DFT results

According to SCAN, MnCoGe (P63/mmc, No. 194) has a density of states within about 0.2 eV of the Fermi energy of 0.544 states/eV per atom, a near-EF spin polarization of -1.46 % and a maximum spin magnetic moment on a single atom of 3.334 μB. When it is measured, the ordered moment is 2.4 μB (hexagonal Ni2In-type, for Mn, NMR).